First-principles data

* WS2 (space group P63/mmc), sheet, 2 layers: r2SCAN+rVV10 electron affinity 4.0 eV [measured: WS2 (R3m): electron affinity 3.62 eV (film, 1 layer, inverse photoemission with UPS)]
* InS, sheet: HSE06@PBE electron affinity 4.3 eV
* ordered BiBr0.5I1.5Cl, two-dimensional structure: HSE06@PBE (remark: doubtful) electron affinity 3.8 eV
* indium monoiodide, thin film exposing the (010) face, thickness ~12 Å, K replacing the outermost In atoms: r2SCAN electron affinity 1.8 eV
* zinc-blende copper monochloride, (110) surface, 9.4-Å-thick slab: HSE06 electron affinity 3.7 eV
* MoSeTe (space group P-3m1), two-dimensional structure, 3-layer-thick film: PBE+D2 (remark: doubtful) electron affinity 4.4 eV
* m-zirconium(IV) oxide, (001) surface, 5.2-Å-thick slab: HSE06@PBE electron affinity 2.4 eV [measured: ZrO2 (phase not stated): electron affinity 2.07 eV]
* In2GaP3 (space group P3m1), (11-20) surface, 6.1-Å-thick slab: HSE06@PBE electron affinity 4.5 eV
* α-gallium sesquioxide, (0001) surface, 6.8-Å-thick slab: PBE+D3 electron affinity 4.2 eV [measured: Ga2O3 (β): electron affinity 4 eV (bulk)]
* PbSiC2 (space group P3m1), (11-20) surface, 5.1 Å film: LDA electron affinity 4.6 eV
* 1T-stannic selenide (space group P-3m1), two-dimensional structure, 5-layer-thick film: vdW-DF-cx electron affinity 5.5 eV [measured: SnSe2 (P-3m1): electron affinity 5.18 eV (n-type)]
* In2AlP2Sb (space group Imm2), (010) surface, 8.6-Å-thick slab: r2SCAN electron affinity 4.0 eV
* corundum-type diindium trioxide, (0001) surface, 7.3-Å-thick slab: LDA electron affinity 5.6 eV [measured: In2O3 (Ia-3): electron affinity 4.45 eV]
* Na2ReI6 (space group R-3), two-dimensional structure, thickness 1 layer: LDA electron affinity 5.5 eV
* ordered MgS0.5Se0.5 (space group P3m1), (11-20) surface, 6.2-Å-thick slab: PBE electron affinity 3.2 eV
* ordered Sn0.5Ge0.5Se0.5Te0.5 (space group Pmc2_1), two-dimensional structure, thickness 1 layer: rev-vdW-DF2 (remark: doubtful) electron affinity 3.5 eV